{"compound": "NbSn2S6", "space_group": "#148", "method": "HSE06+D3(BJ)", "calculated band gap Eg [eV]": 0.00}
{"compound": "La2SnO5", "space_group": "Pbam", "method": "HSE06", "calculated band gap Eg [eV]": 3.85}
{"compound": "hafnium pentatelluride", "space_group": "#8", "system": "atomically thin sheet, 1L nanosheet", "method": "N12-SX", "calculated band gap Eg [eV]": 0.79, "lab value": "bulk HfTe5 (Cmcm): band gap = 0.01 eV (single crystal, 4.2 K, magneto-infrared Landau level spectroscopy)"}
{"compound": "Ca5Zn4Ge(110) slab", "space_group": "#123", "system": "5.1 Å slab", "method": "HSE06", "calculated band gap Eg [eV]": 0.00}
{"compound": "CrCo5Ga4", "space_group": "P4/mmm", "system": "(101) surface, 8.3 Å film", "method": "optB86b-vdW", "calculated band gap Eg [eV]": 0.00}
{"compound": "Mg3PtAl3Ge2(10-10) slab", "space_group": "#189", "system": "5.8 Å slab", "method": "LDA", "calculated band gap Eg [eV]": 0.00}
{"compound": "MnCo5(110) slab", "space_group": "#123", "system": "6.9 Å slab", "method": "HSE03", "calculated band gap Eg [eV]": 0.00}
{"compound": "BaScAuS3(010) slab", "space_group": "#11", "system": "9.8 Å slab", "method": "HSE06", "calculated band gap Eg [eV]": 1.99}
{"compound": "ScZr2P", "space_group": "#63", "method": "PBEsol", "calculated band gap Eg [eV]": 0.00}
{"compound": "NbCu2Zn3", "space_group": "P4/mmm", "system": "(110) surface, 6.0 Å film", "method": "HSE06", "calculated band gap Eg [eV]": 0.00}
{"compound": "KFeMo2O8", "space_group": "P-3m1", "system": "(10-10) surface, 9.8 Å film", "method": "HSE06", "remark": "doubtful: two programs disagree under PBEsol", "calculated band gap Eg [eV]": 2.24}
{"compound": "PtPdCu2", "system": "(110) film, about 8 Å thick", "method": "PBEsol", "calculated band gap Eg [eV]": 0.00}
{"compound": "AuCu2SbS4", "space_group": "#42", "method": "TM", "calculated band gap Eg [eV]": 0.00}
{"compound": "Mg2In6Ga", "space_group": "Immm", "method": "PBEsol", "calculated band gap Eg [eV]": 0.00}
{"compound": "La3Sb2S", "space_group": "P-3m1", "system": "(10-10) surface, 11.5 Å film", "method": "PBEsol", "calculated band gap Eg [eV]": 0.00}
{"compound": "Sc8P4SeS3", "space_group": "Fmm2", "method": "r2SCAN+rVV10", "calculated band gap Eg [eV]": 0.00}
{"compound": "CaMg2Cu4(100) slab", "space_group": "#139", "system": "16.4 Å slab", "method": "PBEsol", "calculated band gap Eg [eV]": 0.00}
{"compound": "Sr3AgIn(001) slab", "space_group": "#63", "system": "11.3 Å slab", "method": "HSE06", "calculated band gap Eg [eV]": 0.00}
{"compound": "CoNbGe2(100) slab", "space_group": "#129", "system": "12.9 Å slab", "method": "PBEsol", "calculated band gap Eg [eV]": 0.00}
{"compound": "Ba2SeTe", "space_group": "P4/mmm", "system": "(110) surface, 16.9 Å film", "method": "PBEsol", "calculated band gap Eg [eV]": 1.60}
{"compound": "MnFeAl4", "space_group": "P4/mmm", "system": "(101) surface, 5.6 Å film", "method": "PBEsol+DMFT", "calculated band gap Eg [eV]": 0.00}
{"compound": "Ti4MoWP4", "space_group": "#83", "method": "WC", "calculated band gap Eg [eV]": 0.00}
{"compound": "AgSb3Te4", "space_group": "#139", "method": "HSE06", "calculated band gap Eg [eV]": 0.00}
{"compound": "LaAu2Ag2", "space_group": "I4/mmm", "system": "(100) surface, 4.0 Å film", "method": "HSE06", "calculated band gap Eg [eV]": 0.00}
{"compound": "CaZnO2(10-10) slab", "space_group": "#152", "system": "15.7 Å slab", "method": "HISS", "calculated band gap Eg [eV]": 4.42}
{"compound": "Lu6TeO12", "space_group": "R-3", "method": "SOGGA11", "calculated band gap Eg [eV]": 3.25}
{"compound": "gadolinium vanadate(100) slab", "space_group": "#141", "system": "7.2 Å slab", "method": "HSE12s", "calculated band gap Eg [eV]": 4.88}
{"compound": "TiTa2W8", "system": "(001)-oriented slab, ~14 Å thick, indexed on the ordered crystal's axes, outermost W replaced by Nb", "method": "HSE06", "calculated band gap Eg [eV]": 0.00}
{"compound": "Ge3SeTe2(11-20) slab", "space_group": "#156", "system": "6.1 Å slab", "method": "GW (G0W0@r2SCAN)", "calculated band gap Eg [eV]": 1.54}
{"compound": "Mo3Re2S7Te3", "space_group": "#8", "system": "atomically thin sheet, 2-layer slab", "method": "LDA", "calculated band gap Eg [eV]": 0.00}
{"compound": "BaCuSe2", "system": "(001)-oriented slab, ~9 Å thick, indexed on the ordered crystal's axes, outermost Se replaced by S", "method": "HISS", "calculated band gap Eg [eV]": 0.00}
{"compound": "iron trialuminide(001) slab", "space_group": "#136", "system": "15.7 Å slab", "method": "MS2", "calculated band gap Eg [eV]": 0.24}